Mo4O15Y2 [P21/c] (on the r2SCAN structure) was studied in evGW0, where its calculated least direct gap equals 6.18 eV.
AlVTe2O8 [P21/c] was studied in optB88-vdW, where its formation energy equals -2.03 eV per atom.
fluorite-type LuH2 [Fm-3m] was studied in vdW-DF2, where its longitudinal speed of sound equals 4.25 km/s, its transverse speed of sound equals 2.53 km/s and its Debye temperature equals 371 K. Measurements on it find a Debye temperature of 361 K.
Within HSE06+D3, NaVSi2O6 [C2/c] is found to have a lattice constant a of 9.577 Å, a lattice constant b of 8.632 Å, a lattice constant c of 5.257 Å and a cell angle β of 106.56 degrees. Experimentally, it has a = 9.634, b = 8.741, c = 5.296 Å (on the paper's own axes).